Pb$_{2}$AlFe$_{4}$V in R$\bar{3}$m by PET-OMat-S (machine-learned potential) -> C44 35.47 GPa, VRH Poisson's ratio 0.362, longitudinal wave velocity of the polycrystalline aggregate 4.206 km/s, aggregate shear-wave velocity V$_{S}$ 1.956 km/s, θ$_{D}$ from elastic constants 271.2 K
GaIn$_{3}$AsPSb$_{2}$ in Cm, -1.5% biaxial strain in (001), no Poisson relaxation by HISS -> computed E$_{g}$^dir 0.589 eV, strain-induced change in total energy 5.986 meV/atom, average in-plane stress (tensile positive) -2.314 GPa
Cu$_{4}$AgLi$_{5}$ in Cmmm by DFT-LDA -> average volume per atom 13 Å3/atom
beta-Ga$_{2}$Se$_{3}$, (001) in-plane biaxial strain of +1.6% by DFT (PBEsol) -> strain-induced change in total energy 2.788 meV/atom, average in-plane stress (tensile positive) 1.093 GPa
V$_{2}$CAs$_{2}$ in C2/m by HSE06+D3(BJ) -> average volume per atom 14 Å3/atom
In2Al2PAs3 in P3m1, +1.2% biaxial strain in the (10-10) plane by DD-RSH-CAM -> computed electronic band gap 1.4 eV
alpha-Ti$_{3}$Au in Pm$\bar{3}$m by DFT (r2SCAN) -> formation energy from the elements -0.3 eV/atom
fcc Au, under uniaxial strain of +1% in the [110] direction by WC -> average volume per atom 17 Å3/atom [expt.: unstrained Au (Fm-3m): volume = 16.88 Å³/atom (293 K, diffraction)]
Zn$_{2}$RhTi$_{3}$ in P4mm by HSE03 -> computed electronic band gap 0.0 eV
Pb$_{2}$Sn$_{2}$S$_{2}$TeSe in Pm, under uniaxial strain of +2.4% in the [100] direction by DFT-LDA -> lowest zone-center optical phonon frequency (negative if imaginary) 29.30 cm⁻¹
Sn$_{2}$Si$_{2}$CGe$_{3}$ in Pmm2 by PET-OMat-S (machine-learned potential) -> formation energy from the elements 0.3 eV/atom
Ga$_{5}$In$_{2}$As$_{7}$ in R3m by hybrid DFT (HSE06) -> formation energy from the elements -0.4 eV/atom
GaInYLa in P4mm by vdW-DF3-opt2 -> average volume per atom 26 Å3/atom
TeS2 in R-3m, +1.2% uniaxial strain along [11-20] by rev-vdW-DF2 (remark: without LO-TO splitting) -> highest-frequency Γ mode without LO–TO splitting 284 cm⁻¹
HgAg$_{2}$SiSe$_{3}$Te in Cm by DFT (r2SCAN) (remark: without LO-TO splitting) -> highest-frequency Γ mode without LO–TO splitting 400 cm⁻¹
ZnPtHfSc in P4mm by DFT (r2SCAN) -> average volume per atom 18 Å3/atom